Simulation summary

compound & symmetry & case & functional & remark & mean atomic volume [Å^3/atom] & lab value \\
\hline
Nb3WO8 & Immm & under uniaxial strain of -1.5% in the [010] direction & PBEsol & - & 11 & - \\
Al4P2AsSb & Pmm2 & under uniaxial strain of -1.5% in the [001] direction & PBE & - & 24 & - \\
VNbO4 & Cmmm & - & PBEsol & - & 11 & - \\
MgGeSSe & R3m & - & revPBE & - & 21 & - \\
Ba2TiSnO6 & P4/mmm & - & PBEsol & - & 13 & - \\
MgVPBr & Pmm2 & - & MACE-MPA-0 (machine-learned potential) & - & 25 & - \\
CdFe2O4 & I41/amd & - & PET-OMat-S (machine-learned potential) & doubtful & 12 & - \\
Ge2Si & P3m1 & - & PBE & - & 23 & - \\
stannite Cu2ZnSnS4 & - & - & SevenNet-0 (machine-learned potential) & - & 20 & Cu2ZnSnS4 (I-4): volume = 20.02 Å³/atom (293 K, diffraction) \\
CdZn3Se2Te2 & Pm & (001) biaxial strain, ε = +2.4% & PBEsol & - & 27 & - \\
1T-PtSe2 & P-3m1 & (0001) biaxial strain, ε = -3% & rev-vdW-DF2 & - & 21 & unstrained PtSe2 (P-3m1): volume = 20.18 Å³/atom (diffraction) \\
PdNi3Ge2Si2 & Pm & - & PBE & - & 14 & - \\
Co2Ti2SiGe & P-6m2 & - & PBEsol & - & 13 & - \\
NaDyS2 & R-3m & - & PBE & - & 23 & - \\
Ta2O5 & Cmmm & at 5 GPa & PET-MAD-S 1.6 (machine-learned potential) & - & 13 & Ta2O5 (Pmmm) at ambient pressure: volume = 12.73 Å³/atom (diffraction) \\
ZrN & P63/mmc & under uniaxial strain of -0.5% in the [0001] direction & r2SCAN & - & 12 & unstrained ZrN (Fm-3m): volume = 11.99 Å³/atom (diffraction) \\
ErNi9Ge4 & I4/mcm & - & PBE & - & 13 & - \\
pyrite-type CdSe2 & Pa-3 & - & PET-OMat-S (machine-learned potential) & - & 26 & - \\
ScInAlN3 & Cm & - & PBEsol & - & 11 & - \\
TiRu2Al & P4/mmm & +1% uniaxial strain along [001] & SevenNet-0 (machine-learned potential) & - & 14 & - \\
Cs2Cr6O13 & C2/m & - & PBE+U & - & 13 & - \\
BiS3 & R3m & - & PBEsol & - & 24 & - \\
W3Ru & Pm-3n & - & MACE-MPA-0 (machine-learned potential) & - & 15 & - \\
tetrataenite (FeNi) & - & - & PBEsol & - & 11 & volume = 11.49 Å³/atom (diffraction) \\